{"formula": "monoclinic Si3C4", "sg": "C2/m, #12", "xc": "GFN1-xTB (tight binding)", "volume [Å³ per atom]": 10.5}
{"formula": "monoclinic La4Rh2Cu3Au", "sg": "Cm, #8", "case": "(001) in-plane biaxial strain of +1%", "xc": "PBEsol", "lattice constant a [Å]": 10.33, "lattice constant b [Å]": 4.057, "lattice constant c [Å]": 11.19, "density [g/cm³]": 8.692, "mean distance to the nearest neighbour [Å]": 2.705, "shortest distance from La to its first shell of neighbours [Å]": 2.832}
{"formula": "monoclinic Pb3SnSSe3", "sg": "Cm, #8", "xc": "r2SCAN", "volume [Å³ per atom]": 28.2}
{"formula": "monoclinic TiMn2S6", "sg": "C2/m, #12", "case": "at 1 GPa", "xc": "PBEsol+DMFT", "largest lasting moment of a d shell in the paramagnet [μB]": 2.743, "largest instantaneous moment of a d shell [μB]": 3.048}
{"formula": "trigonal SrZn2Sb2", "sg": "P-3m1, #164", "case": "uniaxial strain ε = +2.4% along [1-100]", "expt.": "unstrained SrZn2Sb2 (P-3m1): volume = 27.06 Å³/atom (diffraction)", "xc": "PET-MAD-S 1.6 (machine-learned potential)", "volume [Å³ per atom]": 27.5}
{"formula": "tetragonal Zr2CoPtCu2Al2", "sg": "P-4m2, #115", "xc": "HSE06", "remark": "without LO-TO splitting", "highest zone-center phonon [cm⁻¹]": 296}
{"formula": "D03-ordered Fe3Al", "case": "uniaxial strain ε = -0.75% along [110]", "expt.": "unstrained Fe3Al (Fm-3m): band gap = 0 eV (metallic, no gap)", "xc": "HSEsol", "calculated band gap [eV]": 0.00}
{"formula": "monoclinic InPbSb", "sg": "Cm, #8", "xc": "TM", "calculated band gap [eV]": 0.00}
{"formula": "orthorhombic TiV2W", "sg": "Immm, #71", "case": "ε_biax = -3% in the (100) plane, all other strains zero", "xc": "PBEsol", "density of states within about 0.2 eV of the Fermi level [states/eV per atom]": 1.335, "mean Fermi velocity [10⁵ m/s]": 3.338, "energy relative to the unstrained cell [meV/atom]": 37.97, "mean in-plane stress, positive in tension [GPa]": -14.98}
{"formula": "rhombohedral W4C3", "sg": "R-3m, #166", "xc": "r2SCAN+SOC", "volume [Å³ per atom]": 11.3}
{"formula": "tetragonal YGa2", "sg": "I41/amd, #141", "xc": "GAM", "density of states within about 0.2 eV of the Fermi level [states/eV per atom]": 0.498}
{"formula": "monoclinic ordered Sn0.25Si0.75O2", "sg": "P2/m, #10", "xc": "HSE06@PBE", "calculated smallest direct gap [eV]": 5.096}
{"formula": "trigonal Nb3Si5C8", "sg": "P3m1, #156", "case": "at 3 GPa", "xc": "optPBE-vdW", "volume [Å³ per atom]": 11.9}
{"formula": "orthorhombic Li2MgBr4", "sg": "Cmmm, #65", "case": "uniaxially strained by +1.6% along [010], zero transverse strain", "xc": "HSE06+BSE", "refractive index at 589 nm with excitons": 2.020}
{"formula": "orthorhombic TaCr2InB4", "sg": "Pmmm, #47", "xc": "PBEsol", "lowest optical phonon at the zone centre (negative if imaginary) [cm⁻¹]": 84.43}
{"formula": "hexagonal LaTiZr6", "sg": "P-6m2, #187", "xc": "MACE-MPA-0 (machine-learned potential)", "lowest optical phonon at the zone centre (negative if imaginary) [cm⁻¹]": 25.81}
{"formula": "Sc2ZrIn", "sg": "P4/mmm", "xc": "LDA", "volume [Å³ per atom]": 21.5}
{"formula": "monoclinic Al6As5Sb", "sg": "Pm, #6", "xc": "HSE06", "onset of strong absorption (10 per μm) [eV]": 3.324, "reflectance at 589 nm [%]": 27.19, "refractive index at 589 nm": 3.179, "extinction coefficient at 589 nm": 0.007, "refractive index at 193 nm": 1.574, "extinction coefficient at 193 nm": 2.927}
{"formula": "tetragonal Hg3S2Se", "sg": "P-4m2, #115", "case": "44% unlike-species pairs, P-4m2 ordering", "xc": "SG4", "formation energy [eV per atom]": -0.14}
{"formula": "rhombohedral ZnAl4Sb4S", "sg": "R3m, #160", "case": "cell parameters taken from ZnAl4As4S", "xc": "MVS", "remark": "doubtful", "electron effective mass [electron masses]": 0.28}
{"formula": "monoclinic ordered Ta1.75Nb0.25C", "sg": "Pm, #6", "xc": "HSE06", "calculated band gap [eV]": 0.00}
{"formula": "monoclinic FeCo3Au3", "sg": "Cm, #8", "xc": "r2SCAN", "density of states within about 0.2 eV of the Fermi level [states/eV per atom]": 0.623, "spin polarisation near the Fermi level [%]": -60.28, "largest spin moment on one atom [μB]": 3.095}
{"formula": "trigonal SnSi2C3", "sg": "P3m1, #156", "xc": "rev-vdW-DF2", "volume [Å³ per atom]": 12.9}
{"formula": "Nb7Cr", "sg": "I4/mmm", "xc": "HSE12s", "density of states within about 0.2 eV of the Fermi level [states/eV per atom]": 1.110}
{"formula": "orthorhombic Hg2ZnTe3", "sg": "Immm, #71", "case": "cell parameters taken from Cd2ZnTe3", "xc": "HSE06", "calculated band gap [eV]": 0.00}
{"formula": "Mn2Al", "sg": "I4/mmm", "case": "-0.5% biaxial strain in the (110) plane", "xc": "HSE06", "density of states within about 0.2 eV of the Fermi level [states/eV per atom]": 0.768, "mean Fermi velocity [10⁵ m/s]": 3.227, "energy relative to the unstrained cell [meV/atom]": 0.381, "mean in-plane stress, positive in tension [GPa]": -1.681}
{"formula": "monoclinic TaPt2S4Te2", "sg": "C2/m, #12", "xc": "PBEsol", "remark": "doubtful: a missing or small moment may come from starting with too little spin, or none", "calculated band gap [eV]": 0.00}
{"formula": "monoclinic C10H10Br6IN2P", "sg": "C2/m, #12", "xc": "DD-r2SCANH", "calculated band gap [eV]": 3.11}
{"formula": "triclinic MgCdHg2Se4", "sg": "P-1, #2", "case": "ε_biax = +2.4% in the (010) plane, all other strains zero", "xc": "r2SCAN", "electron effective mass [electron masses]": 0.31}
{"formula": "tetragonal C5H12Se4", "sg": "I-4, #82", "xc": "SCAN", "remark": "doubtful", "hole mass (harmonic mean over directions) [m_e]": 4.212}
{"formula": "monoclinic PdMoO4", "sg": "P2/c, #13", "xc": "PBEsol", "formation energy [eV per atom]": -1.40}
{"formula": "cubic MnAl", "sg": "Pm-3m, #221", "case": "FM configuration", "xc": "PBEsol", "magnetic moment [μB per atom]": 0.94}